GFN1-xTB (tight binding) predicts that orthorhombic ordered Si0.5Sn0.5 (No. 51) (-3% uniaxial strain along [010]) (remark: without LO-TO splitting) has a highest zone-center phonon frequency of 459 cm⁻¹.
AM05 predicts that tetragonal Pd3Cu (No. 139) has a density of states within about 0.2 eV of the Fermi level of 1.279 states/eV per atom and a mean Fermi velocity of 2.425 10⁵ m/s.
GGA-PBEsol gives hexagonal BiF3 (No. 194) a formation energy of -2.4 eV per atom. Measurements on BiF3 (phase not stated) find a formation enthalpy of -900 kJ/mol (298 K).
WC gives γ′-TaCo3 a calculated band gap of 0.0 eV.
MACE-MPA-0 (machine-learned potential) gives tetragonal ScIrSi3 (No. 107) (remark: without LO-TO splitting) a highest zone-center phonon frequency of 406 cm⁻¹.
r²SCAN gives orthorhombic ordered Hf0.25Zr0.25Ti0.5O2 (No. 21) (+3% uniaxial strain along [010]) (remark: doubtful) a hole mass (harmonic mean over directions) of 3.328 m_e.
GGA-PBEsol gives orthorhombic ordered Ga0.8Al0.2As (No. 44) a calculated smallest direct gap of 0.659 eV. When Ga0.8Al0.2As (alloy, F-43m) is measured, the band gap is 1.76 eV (film, low temperature, -400 mV bias, photocurrent onset).
rev-vdW-DF2 predicts that tetragonal LiF (No. 139) (remark: doubtful) has a volume of 11 Å³ per atom. As measured, LiF (Fm-3m) has a volume of 8.17 Å³/atom (diffraction).
revTPSS gives tetragonal Nb2ZrN3 (No. 139) a volume of 11 Å³ per atom.
GGA-PBEsol gives B33 ZrNi (No. 63) (-2.4% biaxial strain in the (001) plane) a volume of 16 Å³ per atom. Experiment gives unstrained ZrNi (Cmcm) a volume of 16.65 Å³/atom (diffraction).
r²SCAN predicts that orthorhombic HfO2 (No. 60) has a density of 9.626 g/cm³, a mean distance to the nearest neighbour of 2.030 Å, a lattice constant a of 4.877 Å, a lattice constant b of 5.720 Å, a lattice constant c of 5.207 Å and a shortest distance from Hf to another atom of 2.030 Å. Experimentally, HfO2 (tetragonal, P42/nmc) has a density of 10.01 g/cm³ (high-temperature phase).
SevenNet-l3i5 (machine-learned potential) predicts that orthorhombic La4BiSb (No. 63) has a bulk modulus of 51 GPa.
GGA-PBE predicts that TiVO3 (R3c) (+1% biaxial strain in the (10-10) plane) has a volume of 10 Å³ per atom.
WC predicts that Zr2FeAu3 (R-3m) (remark: doubtful) has a density of states within about 0.2 eV of the Fermi level of 0.983 states/eV per atom.
GGA-PBEsol gives K2ClBr (C2/m) (+6.75% shear strain between [100] and [010]) a lowest optical phonon at the zone centre (negative if imaginary) of 55.30 cm⁻¹, a mean electronic relative permittivity of 2.506 and a long-wavelength refractive index (mean over directions) of 1.583.
GGA-PBE predicts that WTi2VO8 (C2/m) has a volume of 11 Å³ per atom.